Simulation summary

BLYP run on NaCl finished: C33 = 41.4 GPa, C44 = 12.7 GPa, C66 = 12.7 GPa; vs experimental value: C44 = 13 GPa (single crystal), C66 = 12.8 GPa (single crystal)
r2SCAN run on rhombohedral SbI3 (R-3) finished: calculated bandgap = 2.35 eV; vs experimental value: band gap = 2.2 eV
RPBE run on Re2P (Pnma) finished: formation enthalpy = -0.26 eV atom⁻¹
optB86b-vdW run on SmRh2 (Fd-3m) finished: lattice parameter along the a axis = 7.547 Å; vs experimental value: a = 7.54 Å (MgCu2 type, Sm-rich)
PBE+D3 run on Mg2Si (Fm-3m) finished: lattice parameter along the a axis = 6.274 Å; vs experimental value: a = 6.338 Å
optB88-vdW run on sillenite Bi12SiO20 finished: C33 = 125 GPa, C44 = 25.5 GPa, C66 = 25.5 GPa; vs experimental value: C44 = 24.7 GPa
BLYP run on cubic CaF2 finished: ion-clamped dielectric constant = 2.23; vs experimental value: electronic permittivity = 2.05 (fluorite, 300 K, FT-IR reflectivity and transmittance with Lorentz fit)
PBEsol run on Be4B (P4/nmm) finished: isotropic shear modulus = 153 GPa, Young's modulus of a randomly oriented polycrystal = 337 GPa, ν (polycrystalline) = 0.100, C11 = 378 GPa, C12 = -13.5 GPa, C13 = 55.3 GPa; vs experimental value: shear modulus = 135 GPa (ceramic, contains BeO and BeB2 impurities, some porosity), Poisson's ratio = 0.094 (ceramic, 1.5% voids)
optB86b-vdW run on LaAu (Pnma) finished: mean atomic volume = 27.0 A^3/atom
AM05 run on BaV6O11 (P6_3/mmc) finished: mean atomic volume = 10.3 A^3/atom
r2SCAN run on β-MgMoO4 (C2/m) finished: calculated Eg (direct) = 4.12 eV; vs experimental value: optical gap = 4.97 eV (the energy at which the edge's Urbach tails converge, from 100 to 500 K, by optical absorption, on a single crystal)
LDA run on RbSb (P2_12_12_1) finished: mean atomic volume = 39.2 A^3/atom; vs experimental value: volume = 42.17 Å³/atom (diffraction)
vdW-DF3-opt2 run on beta-Ga2Se3 finished: mean atomic volume = 24.9 A^3/atom; vs experimental value: volume = 24.56 Å³/atom (diffraction)
vdW-DF2 run on Ba2GdInTe5 (Cmc2_1) finished: mean atomic volume = 40.7 A^3/atom; vs experimental value: volume = 35.32 Å³/atom (153 K, diffraction)
BLYP run on ZnWO4 (P2/c) finished: lattice parameter along the a axis = 4.782 Å, b-axis lattice constant = 5.942 Å, lattice parameter c = 4.994 Å, angle between the a and c axes = 91.32 degrees; vs experimental value: a = 4.68, b = 5.712, c = 4.933 Å (wolframite, powder x-ray diffraction, on the paper's own axes)
optB88-vdW run on tongbaite (Cr3C2) finished: isotropic shear modulus = 164 GPa, Young's modulus of a randomly oriented polycrystal = 421 GPa, ν (polycrystalline) = 0.281, C11 = 470 GPa, C12 = 218 GPa, C13 = 240 GPa; vs experimental value: shear modulus = 182 GPa (polycrystal, ultrasonic interferometry), Young's modulus = 370 GPa (orthorhombic), Poisson's ratio = 0.22 (orthorhombic)
revPBE+D3 run on BaSi2O5 (Pnma) (remark: of the electrons alone, at long wavelengths) finished: refractive index (RI) = 1.66, n_max − n_min = 0.0333; vs experimental value: refractive index = 1.617 (sanbornite (β, orthorhombic), at 589 nm, single value for biaxial crystal)
r2SCAN+D4 run on Fe2MnGa (Fm-3m) (remark: in its own antiferromagnetic order) finished: magnetic moment = 0.00 μB per atom
B3LYP run on alpha-Li2IrO3 (C2/m) finished: C33 = 186 GPa, C44 = 42.6 GPa, C66 = 98.0 GPa
r2SCAN run on NbFeSb (F-43m) finished: C33 = 342 GPa, C44 = 71.8 GPa, C66 = 71.8 GPa
LAK run on Pd3P2S8 (P-3m1) finished: formation enthalpy = -0.42 eV atom⁻¹
BEEF-vdW run on Li2In2SiS6 (Cc) finished: formation enthalpy = -0.90 eV atom⁻¹
r2SCAN+U run on CuCd(SeO3)2 (P2_1/c) finished: spin moment of copper = 0.71 μ_B
PBE+D3 run on CaFeSi2O6 (C2/c) (remark: in its own antiferromagnetic order) finished: magnetic moment = 0.00 μB per atom
vdW-DF3-opt2 run on AlTi4N3 MAX phase finished: C33 = 377 GPa, C44 = 165 GPa, C66 = 157 GPa
PBE+D3 run on Ti3GeC2 (P63/mmc) finished: magnetic moment = 0.00 μB per atom
r2SCAN0 run on K3Ta2AsSe11 (Cc), structure from r2SCAN with the rVV10 vdW correction finished: calculated Eg (direct) = 2.84 eV
r2SCANh run on Ba2HgS5 (Pnma) finished: calculated Eg (direct) = 2.60 eV
vdW-DF-cx run on Nd2Te3 (Pnma) finished: formation enthalpy = -1.50 eV atom⁻¹; vs experimental value: Nd2Te3 (phase not stated): formation enthalpy = -190 kcal/mol (298 K)
HSE06 run on IrGe (Pnma) finished: formation enthalpy = -0.45 eV atom⁻¹; vs experimental value: formation enthalpy = -66.2 kJ/mol, or -0.343 eV per atom (by direct synthesis calorimetry)
LAK run on stannite-type Cu2CdSnSe4 finished: formation enthalpy = -0.49 eV atom⁻¹
r2SCANh run on NaCl-type InTe finished: lattice parameter along the a axis = 6.220 Å; vs experimental value: a = 6.16 Å (NaCl type, made at high pressure and temperature)